DFT results

According to r2SCAN, Sc6ZnGaO2 (space group #225) has a magnetic moment of 0.0 μB/atom.
At the r2SCAN level, Ti6IrGe (space group #200) (remark: the magnetic order is undecided) shows a magnetic moment of 0.1 μB/atom.
According to PBE+U, alpha-Fe2O3 (space group #167) has a density of 5.07 g/cm³. As measured, it has a density of 5.27 g/cm³ (hematite, X-ray).
According to PBE, PdTiF8 (space group Imm2) has a density of 3.72 g/cm³, an energy above competing phases of 21 meV/atom and a cohesive energy of 4.08 eV/atom.
According to r²SCAN+rVV10, Lu2SnTe4 (space group #13) has a density of 6.96 g/cm³, an energy above competing phases of 35 meV/atom and a cohesive energy of 4.39 eV/atom.
According to r²SCAN+U+rVV10, KVWCl6 (space group R3) has a magnetic moment of 0.0 μB/atom.
According to PBEsol, harmonic, Ag2HgSnS4 (space group I-4) has a lowest optical phonon at Γ (negative if imaginary) by PBEsol of 27 cm⁻¹, a highest phonon at Γ without the LO shift by PBEsol of 317 cm⁻¹, a lowest phonon among the waves that double the cell (negative if imaginary) by PBEsol of 24 cm⁻¹, a most imaginary phonon (negative, or 0 if there is none) by PBEsol of 0 cm⁻¹, a top of the phonon spectrum by PBEsol of 338 cm⁻¹ and a mean phonon frequency by PBEsol of 162 cm⁻¹.
According to r²SCAN+rVV10, Tl3BiTe3 (space group #161) has a density of 8.44 g/cm³ and a cohesive energy of 2.78 eV/atom.
At the r²SCAN+rVV10 level, PbO2 (space group #62) shows a bulk modulus of 52 GPa. Experimentally, it has a bulk modulus of 225 GPa (PbCl2 type).
According to HSE06, CaPdF6 (space group #148) has a computed least direct gap of 4.52 eV.
According to the learned potential PET-OMATPES, at its own relaxed structure and not DFT's, Fe2O5H8Cl4 (space group #111) has a volume in a learned potential, at its own relaxed structure of 15.38 Å³ per atom, a formation energy in a learned potential, at its own relaxed structures of -1.064 eV per atom and an energy above rivals in a learned potential, at its own relaxed structures of 15 meV per atom.
At the r²SCAN+D4 level, Si2H5Cl3 (space group #1) shows a magnetic moment of 0.0 μB/atom.
According to PBEsol, NaFeS2 (space group #122) has a magnetic moment of 0.0 μB/atom.
At the r2SCAN level, In3(PO4)2 (space group #220) shows a volume of 13 Å³/atom. As measured, In3(PO4)2 (I-43d) has a volume of 13.34 Å³/atom (293 K, diffraction).
At the HSE06 level, Pb(SeO3)2 (space group #147) shows a computed band gap of 2.3 eV.
At the r2SCAN level, SrCr2UO6 (space group #31) shows a density of 7.58 g/cm³, an energy above competing phases of 26 meV/atom and a cohesive energy of 6.08 eV/atom.